Calculated properties

We ran PET-OMat-S (machine-learned potential) on CdTaNi₂ (P4/mmm) and found that its bulk modulus is 131 GPa.
We ran GGA-PBEsol on U2RuGa8 (P4/mmm) (+1.6% uniaxial strain along [001]) (remark: not the ground state) and found that its lattice constant a is 4.223 Å, its lattice constant c is 11.04 Å, its density is 9.570 g/cm³, its mean distance to the nearest neighbour is 2.754 Å, its shortest distance from U to its first shell of neighbours is 2.940 Å and its longest distance from U to its first shell of neighbours is 3.410 Å. When unstrained U2RuGa8 (P4/mmm) is measured, a = 4.293, c = 11.059 Å (diffraction).
When Rb₂BaZn₂S₄ (P1̄) (P-1 order with 50% unlike pairs) is calculated with BLYP, the computed band gap is 2.0 eV.
We ran PET-OMat-S (machine-learned potential) on WMo₆ (C2/m) (+1.6% biaxial strain in the (001) plane, other dimensions held) and found that its energy relative to the unstrained cell is 13.84 meV/atom and its mean in-plane stress, positive in tension is 8.417 GPa.
When IrSn (Pm3̄m) is calculated with OFR2, the formation energy is 0.1 eV per atom.
When NbWS₂Se₂ (Pm) (+0.8% biaxial strain in the (001) plane) is calculated with r²SCAN+D3(BJ), the volume is 20 Å³ per atom.
When Sr₃Ga₂O₆ (R3̄c) is calculated with GGA-PBEsol, the elastic constant C33 is 94.88 GPa, the elastic constant C44 is 18.94 GPa, the Poisson's ratio (Hill average) is 0.336, the longitudinal speed of sound in a polycrystal is 4.686 km/s, the transverse speed of sound in a polycrystal is 2.329 km/s and the elastic Debye temperature is 313.7 K.
When MgHg3S2Se2 (R3m) (-1% biaxial strain in the (0001) plane) is calculated with r²SCAN, the energy relative to the unstrained cell is 1.560 meV/atom and the mean in-plane stress, positive in tension is -0.895 GPa.
When Ag₂Ni₂TeO₆ (C2/m) is calculated with GGA-PBEsol, the volume is 12 Å³ per atom.
When PtPdSi (Amm2) (-1.5% uniaxial strain along [100]) is calculated with PET-OMat-S (machine-learned potential), the energy relative to the unstrained cell is 0.925 meV/atom and the uniaxial stress, positive in tension is -1.336 GPa.
When ordered Ge₁.₅Si₀.₅C (Imm2) (at 5 GPa) is calculated with OFR2, the density of states within about 0.2 eV of the Fermi level is 0.234 states/eV per atom.
When Hf₆Ga₂C (P4/mmm) is calculated with r²SCAN (remark: doubtful: two programs disagree under PBEsol), the extinction coefficient at 589 nm is 2.635.